DFT (PBEsol) predicts that MnFe3N in Pm-3m has a net magnetic moment μ of 1.9 μ_B/atom. DFT (PBE) gives NbCr2TiP4 in Pm (at 6 GPa) a net magnetic moment μ of 0.5 μ_B/atom. DFT (PBEsol) predicts that FeSe in R-3m has a net magnetic moment μ of 0.0 μ_B/atom. DFT (r2SCAN) gives La₂NiSiO₆ in P4/mmm (remark: not the ground state) a net magnetic moment μ of 0.2 μ_B/atom. DFT (PBEsol) predicts that MoCoSi in F4̄3m ((001)-plane biaxial strain: -1%) has a net magnetic moment μ of 0.2 μ_B/atom. DFT (PBEsol) predicts that Mn3AgN in P-4m2 (+2% biaxial strain in the (001) plane) has a net magnetic moment μ of 0.0 μ_B/atom. DFT (PBE) gives L12 MnNi3 in Pm-3m a net magnetic moment μ of 1.2 μ_B/atom. As measured, it has a saturation moment per atom of 1.1 μB (Cu3Au(L1_2) type, ordered, extrapolated to 0 K, highest reported value). DFT (r2SCAN) predicts that NaCr2NbO6 in R3 has a net magnetic moment μ of 0.6 μ_B/atom. DFT (PBEsol) predicts that Mn₂ZnS₃ in Immm (+4.5% [001] uniaxial strain, lateral dimensions fixed) (remark: not the ground state) has a net magnetic moment μ of 1.5 μ_B/atom. DFT (PBE) predicts that YTi₄Cu₃O₁₂ in Im3̄ has a net magnetic moment μ of 0.1 μ_B/atom. PBE+U predicts that La3Ni5HfO14 in P321 has a net magnetic moment μ of 0.1 μ_B/atom. DFT (PBEsol) gives FeIr in R3̄m ((0001)-plane biaxial strain: -1.5%) a net magnetic moment μ of 0.0 μ_B/atom. PW91 gives FeCoPtNi in Pmmm a net magnetic moment μ of 1.4 μ_B/atom. As measured, FeCoPtNi (alloy, Fm-3m) has a saturation moment per atom of 1.452 μB (50 K, isothermal magnetization). LDA+U predicts that YBaCuRuO₅ in P4mm has a net magnetic moment μ of 0.0 μ_B/atom. DFT (r2SCAN) gives LiCr3Co2O8 in R3m a net magnetic moment μ of 0.4 μ_B/atom. DFT (r2SCAN) gives VHfCN in P4/mmm (remark: doubtful) a net magnetic moment μ of 0.4 μ_B/atom. rev-vdW-DF2 predicts that V2WMoS8 in P-6m2 (-1.5% biaxial strain in the (0001) plane) has a net magnetic moment μ of 0.1 μ_B/atom. DFT (PBEsol) gives CoFe₄ in P1̄ (using the CoCu₄ cell parameters) (remark: doubtful) a net magnetic moment μ of 1.8 μ_B/atom. DFT (r2SCAN) gives LiCoMo2O8 in C2/c a net magnetic moment μ of 0.0 μ_B/atom. DFT (PBE) gives WMoCo6 in P-6m2 (at 5 GPa) a net magnetic moment μ of 0.2 μ_B/atom. DFT (PBE) gives MnCoPd3Ni3 in P4mm (+2% uniaxial strain along [001], other dimensions held) a net magnetic moment μ of 1.0 μ_B/atom. WC predicts that PtPdFe₂ in P4mm has a net magnetic moment μ of 1.6 μ_B/atom. AM05 gives a two-dimensional (2D) nanosheet of V₂S₃Se a net magnetic moment μ of 0.2 μ_B/atom. DFT (PBEsol) predicts that Ti₂CrN₃ in Immm ((001)-plane biaxial strain: +0.8%) has a net magnetic moment μ of 0.3 μ_B/atom. mBJ gives K₃CrF₆ in Fm3̄m a net magnetic moment μ of 0.3 μ_B/atom. DFT (PBE) gives ScVBr₆ in P3̄1m a net magnetic moment μ of 0.2 μ_B/atom. SCAN gives CoAg₃ in Pmm2 a net magnetic moment μ of 0.5 μ_B/atom. PW91 gives Mn₂STe in R3m ([0001], [112̄0] shear strain component = +2.25%) a net magnetic moment μ of 2.4 μ_B/atom. revTPSS gives CrNbO₄ in I4̄m2 ((001)-plane biaxial strain: +1%) a net magnetic moment μ of 0.5 μ_B/atom. DFT (PBEsol) predicts that Ba₂FeNbO₆ in P4/mmm has a net magnetic moment μ of 0.4 μ_B/atom. optB86b-vdW predicts that HfVTi₂O₈ in Cmm2 ((100)-plane biaxial strain: -0.5%) has a net magnetic moment μ of 0.1 μ_B/atom. DFT (PBE) gives AlMoRhCo in Pmmm (under 7.5 GPa pressure) a net magnetic moment μ of 0.2 μ_B/atom.